Simulation summary

Li5NiNb6O18 (P3) / DFT (r2SCAN) (remark: the magnetic order is undecided) / largest atomic moment 1.49 μB / magnetisation 0.04 T / size of the spin polarisation at Fermi level 99 % / lead of parallel spins over the best other order 0.0 meV per magnetic atom
NbIn7Hg16Ag8Se32 (P1) / r2SCAN+rVV10 (remark: the magnetic order is undecided) / largest atomic moment 1.02 μB / magnetisation 0.01 T / size of the spin polarisation at Fermi level 81 % / lead of parallel spins over the best other order 0.0 meV per magnetic atom
NiUB4 (I4/mmm) / DFT (r2SCAN) / largest atomic moment 1.75 μB / magnetisation 0.00 T / size of the spin polarisation at Fermi level 0.00 % / lead of parallel spins over the best other order -5 meV per magnetic atom
NiWO4 (P2/c) / r2SCAN+rVV10 / largest atomic moment 1.63 μB / magnetisation 0.00 T / lead of parallel spins over the best other order -17 meV per magnetic atom [measured: ordered moment = 2.25 μB (for Ni, by neutron diffraction, on a single crystal)]
Ni2O5S (C2/m) / hybrid DFT (HSE06) (remark: the magnetic order is undecided) / largest atomic moment 1.70 μB / magnetisation 0.00 T / lead of parallel spins over the best other order -1 meV per magnetic atom
ZrSc3Ge3 (R3c) / DFT (r2SCAN) (remark: the magnetic order is undecided) / largest atomic moment 0.10 μB / magnetisation 0.04 T / size of the spin polarisation at Fermi level 16 % / lead of parallel spins over the best other order 0.0 meV per magnetic atom
Sr3Ca4PbCo4P8O32 (P1) / r2SCAN+U / largest atomic moment 2.58 μB / magnetisation 0.00 T / lead of parallel spins over the best other order -2 meV per magnetic atom
CrZr3Se8 (R-3m) / r2SCAN+rVV10 (remark: the magnetic order is undecided) / largest atomic moment 2.83 μB / magnetisation 0.00 T / size of the spin polarisation at Fermi level 0.00 % / lead of parallel spins over the best other order -1 meV per magnetic atom
Mn2ZnCu3Ge2Se8 (P-4) / DFT (r2SCAN) / largest atomic moment 4.17 μB / magnetisation 0.29 T / size of the spin polarisation at Fermi level 85 % / lead of parallel spins over the best other order 16 meV per magnetic atom
GaCo3Mn2 (Cmmm) / DFT (r2SCAN) / largest atomic moment 3.30 μB / magnetisation 0.00 T / size of the spin polarisation at Fermi level 0.00 % / lead of parallel spins over the best other order -9 meV per magnetic atom
La2CuSe4O12 (P2_1/c) / DFT (r2SCAN) / largest atomic moment 0.67 μB / magnetisation 0.00 T / lead of parallel spins over the best other order -2 meV per magnetic atom
SnCeOS2 (P4/nmm) / DFT (r2SCAN) (remark: the magnetic order is undecided) / largest atomic moment 0.59 μB / magnetisation 0.07 T / size of the spin polarisation at Fermi level 75 % / lead of parallel spins over the best other order 1 meV per magnetic atom